monoclinic C4H7BrINS2 (Cc, no. 9) | PBEsol | computed energy gap 2.40 eV
trigonal Al6Cu2NiPt (P3m1, no. 156) | WC (remark: doubtful: it includes the strain energy of another functional's geometry) | E_f -0.52 eV per atom
GdLaO3 (P63/mmc) | HSE06 | largest atomic spin magnetic moment 6.845 μB
tetragonal Ag5Al2Ca2 (P4/mmm, no. 123) | LDA (remark: without LO-TO splitting) | top zone-centre optical mode 349 cm⁻¹
hexagonal InO3Sc (P6_3/mmc, no. 194) | LDA (VWN) | computed minimum direct band gap 2.287 eV
Ti2PSb (P63/mmc) | LDA | DOS near EF (about ±0.2 eV) 0.331 states/eV per atom
zinc blende HgSe, +2.4% [110]/[001] shear strain | PBEsol | total energy per atom referenced to zero strain 1.115 meV/atom | tangential stress 0.525 GPa
orthorhombic BeSeTeZn (Pmm2, no. 25), -2% (010) biaxial strain | r2SCAN | maximum distance from Te to its first-shell neighbors 2.567 angstrom | out-of-plane strain ε⊥ for the (010) orientation 1.297 %
tetragonal ordered Hf0.2Zr0.8Zn (P4/mmm, no. 123), uniaxial ε_[100] = +1.6%, ε⊥ = 0 | r²SCAN+SOC | computed energy gap 0.00 eV
tetragonal BaClLaS2 (P4/nmm, no. 129) | PET-MAD-S 1.6 (machine-learned potential) | elastic stiffness c44 18.40 GPa | polycrystalline Poisson's ratio ν (Hill average) 0.276 | longitudinal wave speed cL in a polycrystal 4.007 km/s | transverse elastic wave velocity in the polycrystal 2.229 km/s | Debye temperature from elastic constants 239.7 K
tetragonal AlReV2 (P4_2/mmc, no. 131) | MS1 | computed energy gap 0.00 eV
CuO (R3m) | SevenNet-0 (machine-learned potential) | cell volume per atom 11.6 Å³/atom [measured: CuO (C2/c): volume 10.13 Å³/atom (diffraction)]
hexagonal ordered Ti0.5Zr0.5N (P-6m2, no. 187) | r2SCAN | DOS near EF (about ±0.2 eV) 0.280 states/eV per atom | mean Fermi velocity ⟨vF⟩ 4.176 10⁵ m/s
orthorhombic Ge2PbSi5 (Pmm2, no. 25), uniaxial strain ε = -1.2% along [001] | HSE06 | computed minimum direct band gap 0.704 eV
ZrRu3N4 (Cmmm), at 3 GPa | rev-vdW-DF2 | computed energy gap 0.00 eV
tetragonal NiOs2W (P4/mmm, no. 123) | RPA@PBEsol (remark: doubtful: it includes the strain energy of another functional's geometry) | E_f 0.06 eV per atom
VSe (Cmcm), +3% uniaxial strain along [010] | LDA+U | net magnetization 0.00 Bohr magnetons per atom
C8H28F6N2O4V2 (P-1), at 1 GPa | r²SCAN+rVV10 | net magnetization 0.04 Bohr magnetons per atom
tetragonal Mn7N2Ni (P4/mmm, no. 123), at the lattice parameters of Mn7PdN2 | HSE06 (remark: doubtful) | net magnetization 1.28 Bohr magnetons per atom
Cu3CdHfO6 (R3m) | r2SCAN | E_f -1.29 eV per atom
cubic Ca6NZn2 (Fm-3m, no. 225) | r2SCAN | density 2.593 g cm⁻³ | average nearest-neighbor distance 2.635 angstrom | cell parameter a 9.956 angstrom | average distance from the Zn site to its 12 nearest neighbors 3.522 angstrom
Au2CdPbS3Te (Cm), on the lattice of Ag2CdPbS3Te | PET-OMat-S (machine-learned potential) (remark: doubtful: a control may not isolate what it is meant to, or may not be quite as described) | GH 6.14 GPa | Hill-averaged Young's modulus 17.12 GPa
tetragonal CaCrGe2Ir (I-4m2, no. 119) | SevenNet-l3i5 (machine-learned potential) | elastic stiffness c44 36.58 GPa | polycrystalline Poisson's ratio ν (Hill average) 0.322 | longitudinal wave speed cL in a polycrystal 4.200 km/s | transverse elastic wave velocity in the polycrystal 2.152 km/s | Debye temperature from elastic constants 271.7 K
C7H4F2Se (P21/m), at 1 GPa | r²SCAN+D3(BJ) (remark: doubtful: the cell isn't fully relaxed) | softest optical mode frequency at q = 0 (negative if unstable) 26.77 cm⁻¹